| Compound | Symmetry | Theory | Result | experimental value |
|---|---|---|---|---|
| CdNb2O6 | #147 | HSE06 hybrid DFT | calculated smallest direct gap 4.91 eV; crystal density 5.68 g cm⁻³; E_compound − E_competing phases 32 meV/atom | CdNb2O6 (Pbcn): density 5.93 g/cm³ (single crystal, 290 K) |
| PaIrGa2 | #63 | DFT (PBEsol) | smallest principal value of the plasma frequency tensor 1.31 eV; largest principal value of the plasma frequency tensor 1.80 eV; Fermi velocity (RMS average) 2.17 10⁵ m/s; product of bulk resistivity and electron mean free path 45.0 10⁻¹⁶ Ω m²; best-axis resistivity scaling figure of merit ρ_0 × λ 36.9 10⁻¹⁶ Ω m²; resistivity–mean free path product along the least favorable axis 56.4 10⁻¹⁶ Ω m² | - |
| CaICl3 | #10 | HSE06, on the structure from r²SCAN+rVV10 | ion-clamped dielectric constant from the HSE06 hybrid functional 3.16 | - |
| α-PbO2-type SnO2 | Pbcn | r²SCAN+rVV10 | total magnetic moment per atom 0.00 Bohr magnetons per atom | - |
| SrHfZrSnO6 | #146 | r²SCAN+rVV10 | crystal density 6.78 g cm⁻³; E_coh 6.70 eV atom⁻¹ | - |
| RbYH4 | R-3m | r2SCAN meta-GGA | crystal density 2.94 g cm⁻³; E_compound − E_competing phases 120 meV/atom; E_coh 2.81 eV atom⁻¹ | - |
| NiAs-type VTe | - | r²SCAN+rVV10 | mean atomic volume 22.6 Å³/atom | volume 20.61 Å³/atom (diffraction) |
| LiZn2InS4 | I-42m | a calculation of effective masses (r²SCAN on HSE06's structure, without spin-orbit coupling) | mean hole effective mass m_h* 0.95 m₀; electron DOS mass 0.25 m₀; minimum directional electron effective mass 0.26 m₀; heaviest principal electron mass 0.27 m₀; interband spacing to the next-higher band at the electron band edge 1.30 eV; m*_DOS,h 2.71 m₀ | - |
| ReAgAl | P4/nmm | DFT (PBE) | mean atomic volume 15.7 Å³/atom | - |
| InI2F | #63 | r²SCAN+rVV10 | calculated bandgap energy 1.76 eV | - |
| Ba4OI6 | #186 | r²SCAN+rVV10 | crystal density 5.10 g cm⁻³; E_compound − E_competing phases -26 meV/atom; E_coh 4.17 eV atom⁻¹ | - |
| TiSF | Pmmn | r²SCAN, from the optical spectrum | intraband plasma frequency 3.61 eV | - |
| YInSe2 | #166 | r²SCAN+rVV10 | electron DOS mass 3.12 m₀; minimum directional electron effective mass 0.50 m₀; heaviest principal electron mass 6.42 m₀; interband spacing to the next-higher band at the electron band edge 0.11 eV; m*_DOS,h 0.26 m₀; minimum eigenvalue of the hole effective-mass tensor 0.13 m₀ | - |
| In2O3 | #164 | HSE06 hybrid DFT | calculated bandgap energy 2.25 eV | In2O3 (cubic, Ia-3): band gap 2.8 eV (direct) |
| SrIn2P2 | R-3m | r2SCAN meta-GGA | mean atomic volume 26.4 Å³/atom | SrIn2P2 (P63/mmc): volume 25.86 Å³/atom (90 K, diffraction) |
| LiCu2 | #189 | r2SCAN meta-GGA | mean atomic volume 11.8 Å³/atom | - |